Computed values

compound & symmetry & functional & result & measured \\
\hline
KCu2Se2 & I4/mmm, No. 139 & r2SCAN meta-GGA & density of electronic states at ε_F 0.52 per eV per atom & - \\
CsPbGaTe3 & Cmcm, No. 63 & r2SCAN+rVV10 & energy above the convex hull 38 meV atom⁻¹; cohesive energy 3.13 eV per atom; mass per unit volume 5.78 g/cc; SOC-corrected formation energy -0.685 eV per atom & - \\
La3Al2VO9 & C2/m, No. 12 & r2SCAN+U & average atomic basin volume of lanthanum from Bader analysis 17.1 Å^3; average atomic basin volume of aluminum from Bader analysis 3.0 Å^3; average atomic basin volume of vanadium from Bader analysis 7.2 Å^3; average atomic basin volume of oxygen from Bader analysis 11.6 Å^3 & - \\
K2SnO2 & P212121 & HSE06 hybrid DFT & computed band gap 3.2 eV & - \\
Ca5Pd6Sn6 & Im-3m, No. 229 & r2SCAN meta-GGA & volume 23 Å3/atom & - \\
KAlH4P4O14 & P-1 & r2SCAN+rVV10 shifted to the HSE06 gap & n(589 nm) at 29° from the b axis 1.54; refractive index at 589 nm for light polarized at 30° to a 1.57; n(589 nm) at 34° from c 1.58 & - \\
Ca2Ni2Si & Immm, No. 71 & r2SCAN meta-GGA & Ca 3d projected DOS at the Fermi level (states/eV per Ca atom) 0.30; Ni 3d projected DOS at the Fermi level (states/eV per Ni atom) 0.48; Si 3p projected DOS at the Fermi level (states/eV per Si atom) 0.67 & - \\
Ni8Sn2Sb & Immm, No. 71 & r2SCAN meta-GGA & N(E_F) including spin-orbit coupling 0.62 per eV per atom & - \\
NaCa2SbCl8 & P2/m, No. 10 & HSE06 hybrid DFT & computed E_g^dir 3.86 eV; computed E_g (with SOC) 3.73 eV; computed direct band gap with SOC 3.75 eV & - \\
La4AgCu6S10 & P-1, No. 2 & r2SCAN meta-GGA & free-carrier plasma frequency 1.05 eV; Fermi velocity v_F (rms) 1.33 ×10⁵ m/s; product of electrical resistivity ρ and carrier mean free path λ 63.6 ×10⁻¹⁶ Ω m²; lowest plasma frequency ω_p 0.89 eV; maximum plasma frequency 1.22 eV; resistivity scaling figure of merit ρλ for the best axis 47.9 ×10⁻¹⁶ Ω m² & - \\
Fe4NiRh5 & P4/mmm, No. 123 & r2SCAN meta-GGA & formation energy -0.2 eV per atom & - \\
ScPt2In & Cmcm, No. 63 & r2SCAN meta-GGA & Im ε_inter at ħω = 3 eV 12; Im ε_inter at ħω = 5 eV 11 & - \\
Hf2PdSb3 & P-4m2 & r2SCAN meta-GGA & bare conduction-electron plasma energy E_p 4.03 eV; smallest principal Drude plasma energy ħω_p 1.75 eV; lowest plasmon excitation energy 16.96 eV; Q_LSP (−ε′/ε″) at 633 nm 0.15; solar absorptance of an opaque sample 45 %; visible light transmittance of a 10 nm film 30 % & - \\
K4H3Cl & Cmmm, No. 65 & r2SCAN+rVV10 & energy above the convex hull 18 meV atom⁻¹; cohesive energy 2.29 eV per atom; mass per unit volume 1.63 g/cc & - \\
Nd2(C2O4)(HPO3)2·4H2O & P-1, No. 2 & r2SCAN meta-GGA & second-order elastic constant C45 -2.8 GPa; second-order elastic constant C46 0.7 GPa; second-order elastic constant C56 1.5 GPa & - \\
SbBrO2F6 & P2/c, No. 13 & r2SCAN+rVV10 & formation energy -1.6 eV per atom & - \\
CeMgSbN & P4/nmm, No. 129 & r2SCAN+SOC & spin splitting ΔE_VB 0.00 meV; linear-in-k valence-band spin-splitting parameter 0.00 eV Å; SOC-induced conduction-band spin splitting 0.00 meV; spin-splitting coefficient α_CB 0.00 eV Å & - \\
Ag3(PO4)2 & P2_1/c, No. 14 & r2SCAN meta-GGA & energy above the convex hull 21 meV atom⁻¹; cohesive energy 4.30 eV per atom; mass per unit volume 4.99 g/cc & - \\
NbFeB & P-62m & r2SCAN meta-GGA & G 169 GPa; elastic modulus 411 GPa; negative ratio of transverse to axial strain 0.21; mass per unit volume 7.94 g/cc; bulk modulus 238 GPa; elastic anisotropy index Aᵁ 0.16 & - \\
ZrTa5Nb4 & P4/mmm, No. 123 & r2SCAN meta-GGA & width of the hyperbolic region 0.00 eV; interband ε_2 averaged over 800–2500 nm 34 & - \\
Sc2Ni3In5 & Cmc2_1, No. 36 & r2SCAN meta-GGA & nearest-neighbour Ni–In distance 2.54 angstrom; nearest-neighbour Sc–Ni distance 2.75 angstrom & - \\
Mg4ZnSn3 & P4/mmm, No. 123 & r2SCAN meta-GGA & bulk resistivity times mean free path along the axis where the product is largest 14.0 ×10⁻¹⁶ Ω m² & - \\
LiCeAgSe3 & P21/m & r2SCAN meta-GGA & m*_h (∥ [101]) 0.22 m_0; b-axis hole effective mass 0.80 m_0; hole mass m_h at 13 degrees from [10−1] 1.5 m_0 & - \\
Y10Ge3Te3 & P-62m, No. 189 & r2SCAN meta-GGA & Y 4d orbital occupancy per atom 2.2; centroid of the occupied Y 4d PDOS (E_F = 0) -2.02 eV; Ge 4s orbital occupancy per atom 1.4; centroid of the occupied Ge 4s PDOS (E_F = 0) -8.56 eV; Ge 4p orbital occupancy per atom 3.2; centroid of the occupied Ge 4p PDOS (E_F = 0) -2.20 eV & - \\
Na2CuVF7 & Pnma, No. 62 & r2SCAN+U shifted to the HSE06 gap & n_a(589 nm) 1.56; refractive index n_b at 589 nm 1.57; n (E ∥ c, λ = 589 nm) 1.49 & - \\
stibiocolumbite (NbSbO4) & - & r2SCAN meta-GGA & electron DOS mass m_de 8.8 m_0; 300 K effective density of conduction-band states N_C 6.6e+20 cm⁻³; E_CB2 − E_CB1 0.00 eV; effective mass of holes 2.9 m_0; DOS effective mass m*_DOS (holes) 5.6 m_0; N_v at 300 K 3.4e+20 cm⁻³ & - \\
skutterudite NdOs4Sb12 & - & r2SCAN meta-GGA & real part of the relative permittivity at 633 nm 16; ε_2 at 633 nm 16 & - \\
VRhIr6 & P4/mmm & r2SCAN meta-GGA & average atomic basin volume of vanadium from Bader analysis 8.4 Å^3; average atomic basin volume of rhodium from Bader analysis 12.8 Å^3; average atomic basin volume of iridium from Bader analysis 15.1 Å^3 & - \\
MgBe2H6 & Ibam, No. 72 & r2SCAN meta-GGA & magnitude of C_Q(Be) 0.285 MHz; highest-frequency Be NQR line 0.157 MHz & - \\
CrBe2 & P63/mmc & r2SCAN meta-GGA & computed hydrostatic deformation potential of the lowest direct gap (dE/d ln V) 1.10 eV; volume dependence of the magnetic moment, ∂ln m/∂ln V 1.30; bulk modulus 123 GPa & - \\
perovskite LaZrO2N & - & GW (G₀W₀@r2SCAN) & computed E_g^dir 3.07 eV; quasi-particle pole strength at the valence band top 0.76; quasiparticle residue at the bottom of the conduction band 0.81; computed E_g (with SOC) 3.07 eV; computed direct band gap with SOC 3.07 eV & band gap 2.8 eV \\
CsNiPdF5 & Imma, No. 74 & r2SCAN+U & Pugh ratio (K/G) 2.97; longitudinal speed of sound 3.74 km/s; transverse sound velocity 1.81 km/s; average sound speed v_avg 2.03 km/s; Debye temperature 239 K; κ_min 0.64 W/(m·K) & - \\